Formula & Space group & experimental value & Method & Average volume per atom [Å³ per atom] \\
\hline
LiAsO$_3$ & C2/c & volume 11.80 Å³/atom (diffraction) & r2SCAN+rVV10 & 11.3 \\
LaNi2Sn2 & P4/nmm & - & r2SCAN & 20.3 \\
TaCo$_2$Ni & Ama2 & - & r2SCAN & 12.0 \\
SrNi$_4$In & F$\bar{4}$3m & - & PBE & 15.6 \\
HgSn$_7$F$_{32}$ & P4/mmm & - & optB86b-vdW & 13.6 \\
ThNi$_2$ & P6/mmm & volume 17.34 Å³/atom (diffraction) & PBE & 18.4 \\
K3NaCr2O8 & P-3m1 & volume 15.97 Å³/atom (diffraction) & r2SCAN & 15.6 \\
GaZrSe & P4/nmm & - & r2SCAN+rVV10 & 19.2 \\
Pb$_2$HgF$_6$ & Immm & - & r2SCAN & 16.2 \\
Ga2S3 & Cmc21 & Ga2S3 (Cc): volume 21.34 Å³/atom (294 K, diffraction) & r2SCAN+rVV10 & 20.0 \\
NiSi3As & P3m1 & - & r2SCAN & 17.6 \\
Rh$_{2}$UB$_{2}$C & I4/mmm, No. 139 & - & r2SCAN & 12.3 \\